{"compound": "rhombohedral Cu2SnBr6(0001) surface", "space_group": "R-3", "method": "r²SCAN", "ionization potential [eV]": 6.00}
{"compound": "orthorhombic AgSbS(100) surface", "space_group": "Pnma", "method": "r²SCAN", "ionization potential [eV]": 4.84}
{"compound": "zinc-blende InP", "space_group": "F-43m", "system": "(110) surface", "method": "r2SCAN+rVV10", "ionization potential [eV]": 5.41, "experimental value": "ionisation energy 5.85 eV ((110) face, photoemission)"}
{"compound": "rhombohedral RbCd4P3(10-14) surface", "space_group": "R-3m", "method": "r²SCAN", "ionization potential [eV]": 3.72}